Ca2Au2PSb (P3m1); WC; density of states within about 0.2 eV of the Fermi energy 0.066 states/eV per atom
R-Nb2O5 (C2/m); HSE; calculated electronic band gap 3.62 eV; vs observed: Nb2O5 (U3O8 type): band gap 3.3 eV
orthorhombic Ag-Cu-In compound Ag2CuIn (Pmm2); PBEsol+SOC; density of states within about 0.2 eV of the Fermi energy 0.289 states/eV per atom; average Fermi velocity 11.23 10⁵ m/s
tetragonal Mg-Rh-Cu compound MgRhCu2 (P4/mmm); GGA-PBEsol (remark: without LO-TO splitting); highest phonon wavenumber at q = 0 (without LO–TO splitting) 331 cm⁻¹
MgCdSSe (Pmm2), at 1.5 GPa; GGA-PBEsol; volume 24.7 A^3/atom
tetragonal lead calcium fluoride (PbCaF4) (I41/amd); r²SCAN; volume 15.3 A^3/atom
rhombohedral Hf-W-Al compound Hf2WAl3 (R-3m); HSE; density of states within about 0.2 eV of the Fermi energy 0.439 states/eV per atom
trigonal Ru-Rh-Pt compound Ru3Rh2Pt (P3m1); r²SCAN; bulk resistivity at room temperature 13.1 μΩ-cm
cubic tantalum gallium silicide (Ta6GaSi) (Pm-3); GGA-PBEsol (remark: without LO-TO splitting); highest phonon wavenumber at q = 0 (without LO–TO splitting) 244 cm⁻¹
NiSbO2 (C2221), +3% uniaxial strain along [100]; DFT-LDA; total magnetic moment per atom 0.25 μB/atom
trigonal beryllium zinc telluride (BeZnTe2) (P3m1), under biaxial strain of -0.75% in the (0001) plane; GGA-PBEsol; strain-induced change in total energy 1.120 meV/atom; mean biaxial stress (tension positive) -0.915 GPa
In3Al2As3Sb2 (R3m); PET-OMat-S+D3(BJ) (machine-learned potential); formation enthalpy -0.13 eV/atom
monoclinic iron nickel telluride (FeNi2Te4) (C2/m), under biaxial strain of +3% in the (001) plane; CHGNet 0.3.0 (machine-learned potential); softest optical mode frequency at q = 0 (negative if unstable) 36.94 cm⁻¹
monoclinic Bi3SbS3Te3 (Pm), under uniaxial strain of -2.4% in the [010] direction; HSE06+D3(BJ); calculated direct gap Eg,dir 0.873 eV
chalcopyrite GaCuTe2; BEEF-vdW; formation enthalpy -0.29 eV/atom; vs observed: formation enthalpy -168.2 kJ/mol
hexagonal Zr-Cu-Sn compound ZrCuSn (P63mc); PET-OMat-S (machine-learned potential); volume 19.0 A^3/atom
cubic tin sulfide (SnS2) (Fd-3m); rVV10 (remark: doubtful); average κL at room temperature 4.694 W m-1 K-1; directionally averaged lattice thermal conductivity at room temperature without isotope scattering 4.759 W m-1 K-1; vs observed: SnS2 (P-3m1): thermal conductivity 3.45 W/(m K) (nanostructure, 16 nm, in the basal plane, 295 K, microfabricated thermoelectric measurement platform)
orthorhombic Ag2SiS3 (Imm2); PET-MAD-S 1.6 (machine-learned potential); maximum zone-centre phonon frequency ω_max of the modelled cell 576.7 cm⁻¹
trigonal GaCuSTe (P-3m1); DFT-LDA; density of states within about 0.2 eV of the Fermi energy 0.604 states/eV per atom
orthorhombic AgSrAsO4 (Cmcm); HSE; softest optical mode frequency at q = 0 (negative if unstable) 36.60 cm⁻¹
tetragonal barium zirconium hafnium oxide (Ba2ZrHfO6) (P4/mmm); B1WC; calculated direct gap Eg,dir 4.910 eV
orthorhombic K-Sr-Pd-Ag compound KSrPdAg (Amm2); HSE (remark: doubtful: it includes the strain energy of another functional's geometry); formation enthalpy -0.21 eV/atom
trigonal Ti-W compound TiW2 (P-3m1); MS1; density of states within about 0.2 eV of the Fermi energy 1.026 states/eV per atom; average Fermi velocity 3.825 10⁵ m/s
cubic strontium titanium fluoride (SrTiF6) (Fm-3m); SevenNet-0 (machine-learned potential); volume 20.1 A^3/atom
tetragonal BiSc4Sb3Se4 (I4mm); N12; volume 23.0 A^3/atom
Ni5Ge (Cmmm); SevenNet-l3i5 (machine-learned potential) (remark: without LO-TO splitting); highest phonon wavenumber at q = 0 (without LO–TO splitting) 271 cm⁻¹
hexagonal vanadium palladium germanide (VPdGe) (P-62m); GGA-PBEsol (remark: not the ground state); total magnetic moment per atom 0.37 μB/atom
orthorhombic Ti-Ni-Ag compound Ti4NiAg (Cmmm); HISS+SOC; calculated electronic band gap 0.00 eV
cubic CoGeSi (F-43m); N12 (remark: without LO-TO splitting); highest phonon wavenumber at q = 0 (without LO–TO splitting) 299 cm⁻¹
tetragonal titanium indium oxide (Ti6In2O) (P4/mmm); rev-vdW-DF2 (remark: doubtful: it includes the strain energy of another functional's geometry); formation enthalpy -0.76 eV/atom
rhombohedral aluminum nickel arsenide (Al2Ni3As) (R-3m); GGA-PBEsol; elastic constant C44 51.21 GPa; direction-averaged Drude plasma frequency 4.509 eV; intraband plasma frequency ωp (E ∥ ab) 3.815 eV; Drude plasma energy ħω_p along the c axis 5.647 eV; directionally averaged resistivity–mean free path product 13.38 10⁻¹⁶ Ω m²; in-plane ρ0 × λ (⊥ c) 16.00 10⁻¹⁶ Ω m²
Nb2IrCu (P4/mmm); r²SCAN (remark: doubtful); average Fermi velocity 4.197 10⁵ m/s